Simulation summary

Crystal  Space group  System  expt.  Method  Remark  Volume per atom [Å^3/atom]
MgCaAsBr  Pmm2  -  -  r2SCAN meta-GGA  -  32
trigonal Te  P3$_{1}$21  +3.6% isotropic strain within the (0001) plane  unstrained Te (P3221): volume 33.77 Å³/atom (diffraction)  PET-OMAD-S+D3(BJ) (machine-learned potential)  doubtful: it relaxed to a cell whose proportions differ from the given one's by over 8%  30
Ga$_{4}$NbSc  F222  -  -  DFT (PBEsol)  -  17
MoRu2Al  Fm-3m  -  -  DFT (PBEsol)  -  14
TaScO$_{4}$  Cmc2$_{1}$  +3% strain applied along the [010] axis  -  DFT (PBEsol)  -  13
CuAu-ordered GaAlAs$_{2}$  -  -  -  DFT (PBE)  -  24
WGePt  I4mm  -  -  DFT (PBE)  -  16
TaBiPb$_{2}$O$_{6}$  P4/mmm  -  -  r2SCAN meta-GGA  -  15
Sn$_{2}$S$_{3}$Se  P3m1  -  -  PBE+D3(BJ)  -  23
PtBi2  P31m  -  PtBi2 (Pa-3): volume 25.09 Å³/atom (diffraction)  DFT (PBE)  -  27
Si$_{6}$C$_{5}$Ge  Cm  under 4 GPa  -  DFT (PBE)  -  12
Ga$_{3}$Y  Pm-3m  -  -  LAK  -  20
rock-salt TiC  -  -  volume 10.13 Å³/atom (diffraction)  revPBE  -  10
α-PbO2-type SnO$_{2}$  Pbcn  -  SnO2 (P42/mnm): volume 11.91 Å³/atom (diffraction)  optB88-vdW  -  13
Sn$_{2}$CdMgO$_{4}$  Pm  -  -  DFT-LDA  -  16
VNb$_{2}$WO$_{8}$  Pm  +1.5% strain applied along the [100] axis  -  DFT (PBEsol)  -  11
In$_{2}$TeS  Fmmm  -1.6% strain applied along the [001] axis  -  DFT (PBEsol)  -  27
FeNi$_{3}$  R-3m  +1% isotropic strain within the (11-20) plane  unstrained FeNi3 (Pm-3m): volume 11.14 Å³/atom (diffraction)  DFT (PBEsol)  -  11
rock-salt SnSe  Fm-3m  -  volume 27.27 Å³/atom (diffraction)  TPSS  -  27
beta-quartz SiO$_{2}$  -  +1.5% isotropic strain within the (0001) plane  unstrained SiO2 (P6222): volume 13.23 Å³/atom (diffraction)  PET-OMat-S (machine-learned potential)  -  14
Cu$_{2}$AsCl  P4mm  -  -  DFT-LDA  -  18
alpha-HAlO$_{2}$  -  -  volume 7.38 Å³/atom (diffraction)  DFT (PBEsol)  -  7
PbZrBa$_{2}$O$_{6}$  P4/mmm  -  -  DFT (PBEsol)  -  15
Ga$_{5}$As$_{4}$Sb  Imm2  +1% isotropic strain within the (010) plane  -  CHGNet 0.3.0 (machine-learned potential)  -  25